Calculated properties

GeSe, 2D sheet by AM05 → E_vac − E_VBM 4.54 eV
SnGeO2 [R-3m] by PBEsol (remark: doubtful: it includes the strain energy of another functional's geometry) → ΔH_f -0.81 eV per atom
GeO, 2D sheet by revPBE → electron affinity χ 2.73 eV
ordered W0.5Mo0.5S1.25Se0.75, 2D sheet, uniaxial strain of +2.4% in the sheet plane, transverse to the shortest primitive vector by Stillinger-Weber (force field) → total energy per atom referenced to zero strain 5.579 meV/atom, uniaxial stress as force per unit width (positive for tension) 2.503 N/m
SiC [Imm2, orthorhombic] by PBEsol → density of electronic states g(E) within roughly 0.2 eV on either side of the Fermi level 0.129 states/eV per atom
Al3PAs2 [P3m1, trigonal] by PBE → calculated E_g (direct) 1.952 eV
SnPdCuAg [Pm, monoclinic] by SevenNet-0 (machine-learned potential) (remark: without LO-TO splitting) → ω_max(Γ) 172 cm-1
PdLi2P2O7 [Imma, orthorhombic], +1.5% uniaxial strain parallel to [100] by PBE → a-axis length 6.603 Å, lattice parameter b 13.15 Å, lattice parameter c 7.244 Å, D_calc 3.108 g/cm^3, avg. NN distance r_NN 1.657 Å, minimum distance from Li to its nearest neighbors 1.979 Å; vs expt.: PdLi2P2O7 (Imma): a = 12.586, b = 7.495, c = 5.812 Å (powder XRD, on the paper's own axes)
MnCoF2Cl2 [Cmmm] by MACE-MPA-0 (machine-learned potential) → atomic volume 17.7 Å³ per atom
NiPtZr2 [Amm2, orthorhombic], biaxially strained by -1.5% in the (001) plane by PBEsol → atomic volume 17.3 Å³ per atom
Gd2SiWO8 [I-4], at 2 GPa by PBEsol → total magnetic moment per atom 1.17 μB per atom
H2FeO2, sheet, -0.5% biaxial strain in its plane by LDA → maximum local spin moment 3.575 μ_B
Zr2ScKO6 [P4/mmm, tetragonal] by r2SCAN → frequency of the lowest Γ-point optical mode (negative values denote imaginary frequencies) -280.3 cm-1
Bi2NiHf4 [I4/mcm, tetragonal] by PBE → ΔH_f -0.27 eV per atom
FeS [P4/nmm, tetragonal], biaxially strained by +1.6% in the (001) plane by LDA (remark: doubtful: differences from other cells or methods may come from unequal k-meshes, smearings or other settings) → frequency of the lowest Γ-point optical mode (negative values denote imaginary frequencies) 258.3 cm-1
ordered LiCl0.8Br0.2 [Immm, orthorhombic], under 5 GPa pressure by PBEsol → maximum first-shell Br–neighbour separation r_max 2.560 Å, relative volume variation -10.89 %